DFT (PBE) gives farringtonite (Mg₃P₂O₈) a volume of 12.6 Å³ per atom. When it is measured, the volume is 10.99 Å³/atom (diffraction).
DFT (r2SCAN) predicts that cubic barium metatitanate (-0.8% biaxial strain in the (001) plane) has a volume of 12.6 Å³ per atom. In experiments on unstrained BaTiO3 (Pm-3m), the volume is 12.86 Å³/atom (diffraction).
DFT (PBEsol) predicts that ordered Ba₀.₅Sr₀.₅ZrO₃ [Amm2] (+3.6% biaxial strain in the (001) plane) has a volume of 15.0 Å³ per atom.
DFT (r2SCAN) gives MgTiCo₆C₂ [P4/mmm] (+1% uniaxial strain along [100]) (remark: doubtful: the average over energy may be far from the value at the Fermi level itself, and can even change the other way) a density of states within about 0.2 eV of the Fermi level of 0.434 states/eV per atom.
r2SCAN+rVV10 predicts that Ge4SSe3 [Pm] has a mean electron mass of 0.26 electron masses.
GW (G₀W₀@PBEsol) predicts that cubic strontium tin oxide has a computed band gap of 3.02 eV. In the lab, SrSnO3 (orthorhombic perovskite, Pnma) shows a band gap of 4.27 eV (indirect).
DFT (PBEsol) predicts that Sr₂HfSnO₆ [P4/mmm] has a computed band gap of 2.69 eV.
DFT (PBE) predicts that CsSrI3 [Pm-3m] has a bulk modulus of 13 GPa.
DFT-LDA predicts that Li3BiSe3 [R3c] has a hole mass (harmonic mean over directions) of 0.700 m_e.
DFT (PBEsol) gives Cs₂SnPbI₆ [P4/m] a mean electron mass of 0.13 electron masses.
PET-OMat-S (machine-learned potential) gives Nb₃W₂Mo [P3m1] (-0.8% uniaxial strain along [11-20]) an energy relative to the unstrained cell of 0.502 meV/atom and a uniaxial stress, positive in tension of -1.193 GPa.
DFT (PBEsol) gives ordered InGa₀.₅Al₀.₅O₃ [Cm] (-1.2% biaxial strain in the (100) plane) (remark: doubtful) a hole mass (harmonic mean over directions) of 1.854 m_e.